DFT results

DFT (LDA) gives Nb₅In [P4/mmm, no. 123] ((001) in-plane biaxial strain of +1.2%) a calculated energy gap of 0.00 eV.
DFT (r2SCAN) gives SnSi7 [P3m1] (+2.4% biaxial strain in the (0001) plane) an E_strain of 15.40 meV atom⁻¹ and a mean in-plane stress σ_∥ (positive = tensile) of 4.550 GPa.
HSEsol+SOC predicts that Hf₂V₃Pt [R-3m, no. 166] (+1.5% uniaxial deformation along [0001]) has a density of states within about 0.2 eV of the Fermi energy of 0.561 states/eV per atom, an E_strain of 2.733 meV atom⁻¹ and a uniaxial stress (+ tensile, − compressive) of 3.884 GPa.
SevenNet-0 (machine-learned potential) predicts that Ir₅Pt [Cmmm, no. 65] (remark: without LO-TO splitting) has an ω_max(Γ) of 174 cm^-1.
MS-B86bl gives NbWTiC₃ [Amm2, no. 38] an average volume per atom of 11.0 Å^3/atom.
PET-OMat-S (machine-learned potential) predicts that TaNb2Mo3 [Cmmm] has an average volume per atom of 16.9 Å^3/atom.
HSE06+D3(BJ) predicts that Ge₂SSe₃ [Cm, no. 8] ((001) in-plane biaxial strain of -3.6%) (remark: without LO-TO splitting) has an ω_max(Γ) of 436 cm^-1.
DFT-PBEsol predicts that HfTiO [P3m1] has a density of states within about 0.2 eV of the Fermi energy of 0.319 states/eV per atom and a Fermi-surface average of v_F of 4.577 10⁵ m/s.
DFT-PBEsol gives Li3WO3F3 [R3] a calculated energy gap of 4.66 eV.
DFT (r2SCAN) gives WAlO₄ [C2/m, no. 12] (+1.5% shear, axes [100] and [010]) a lowest zone-center optical phonon frequency (negative if imaginary) of 157.9 cm^-1.
DFT-PBEsol predicts that MoSiC₂ [P6₃mc, no. 186] has a bulk modulus B of 224 GPa.
MACE-MPA-0 (machine-learned potential) gives Sn₂Ge₂SSe₃ [R3m, no. 160] (-0.75% uniaxial deformation along [11-20]) a lowest zone-center optical phonon frequency (negative if imaginary) of 40.21 cm^-1.
hybrid DFT (HSE06) predicts that Lu₄N₂O₃ [C2/m, no. 12] (same cell size and shape as La₄N₂O₃) has a calculated energy gap of 2.48 eV.
rMS-RPBEl gives LaPt3Al2 [P6/mmm] a density of states within about 0.2 eV of the Fermi energy of 0.327 states/eV per atom.
r2SCAN+rVV10 predicts that MgGeS₂ [P6₃mc, no. 186] has an average volume per atom of 22.6 Å^3/atom.
r2SCAN+SOC gives CuRhPt₂Al₄ [P4mm, no. 99] a density of states within about 0.2 eV of the Fermi energy of 0.338 states/eV per atom.
hybrid DFT (HSE06) gives SrCuIn₃ [I4mm, no. 107] a density of states within about 0.2 eV of the Fermi energy of 0.347 states/eV per atom.
GFN1-xTB (tight binding) predicts that wurtzite InP [P6₃mc, no. 186] (+3% shear, axes [11-20] and [0001]) has an E_strain of 1.520 meV atom⁻¹ and a shear stress τ of 0.606 GPa.
DFT-PBEsol gives Cd2SnSiAs4 [I-42m] an average volume per atom of 25.7 Å^3/atom.
DFT (r2SCAN) predicts that ZrNi₂Cu [I4/mmm, no. 139] has a mass density of 8.510 g/cm3, a nearest-neighbor distance averaged over all atoms of 2.639 angstrom, a length of lattice vector a of 3.817 angstrom, a c-axis lattice parameter of 7.292 angstrom and a mean Zr-site bond distance (CN = 12) of 2.659 angstrom.
DFT (r2SCAN) gives MoCr₇ [I4/mmm, no. 139] ((001) in-plane biaxial strain of +1%) (remark: without LO-TO splitting) an ω_max(Γ) of 339 cm^-1.
PET-MAD-S 1.6 (machine-learned potential) gives SiC [Imm2, no. 44] (pressure: 2 GPa) a lowest zone-center optical phonon frequency (negative if imaginary) of 333.9 cm^-1.
DFT-PBEsol predicts that GaAl₂N₃ [Imm2, no. 44] (remark: without LO-TO splitting) has an ω_max(Γ) of 719 cm^-1.
rMS-RPBEl predicts that zinc-blende ZnTe has an average volume per atom of 29.2 Å^3/atom. When it is measured, the volume is 28.08 Å³/atom (diffraction).
DFT (r2SCAN) gives In₄GaAsP₄ [R3m, no. 160] a mass density of 4.800 g/cm3, a nearest-neighbor distance averaged over all atoms of 2.507 angstrom, a length of lattice vector a of 4.141 angstrom, a c-axis lattice parameter of 50.87 angstrom and a mean P-site bond distance (CN = 4) of 2.525 angstrom.
hybrid DFT (HSE06) gives CdLaPt₂Al₂ [P-3m1, no. 164] a heat of formation of -0.98 eV atom⁻¹.
DFT (r2SCAN) gives delta′-NbN (-0.8% uniaxial deformation along [0001]) (remark: without LO-TO splitting) an ω_max(Γ) of 673 cm^-1.
SCAN gives Zn2SSe [P-4m2] a calculated energy gap of 2.15 eV.
PET-OMAD-S (machine-learned potential) predicts that Cd2Hg4TeS3Se2 [P1] has an arithmetic mean of the Voigt and Reuss shear moduli of 14.15 GPa, an E_VRH of 38.92 GPa, an ω_max(Γ) of the simulation cell of 272.6 cm^-1, a ΔE_mix vs. Cmc21 CdHg₂S₂Se and Cmc21 CdHg₂Te₂Se of 8.657 meV atom⁻¹, a Poisson's ratio from the Hill-averaged bulk and shear moduli of 0.375 and a polycrystalline longitudinal sound velocity of 3.169 km/s.
hybrid DFT (HSE06) predicts that LaCo₂Ge₂ [I4/mmm, no. 139] has a lowest zone-center optical phonon frequency (negative if imaginary) of 135.3 cm^-1.
DFT (r2SCAN) predicts that Cu₂ZnGeTe₄ [I-4, no. 82] ((110) in-plane biaxial strain of -0.5%) (remark: without LO-TO splitting) has an ω_max(Γ) of 216 cm^-1.
PET-OMat-S+D3(BJ) (machine-learned potential) gives Li₇TaO₆ [R3, no. 146] ((0001) in-plane biaxial strain of -2.4%) an E_strain of 6.624 meV atom⁻¹ and a mean in-plane stress σ_∥ (positive = tensile) of -5.068 GPa.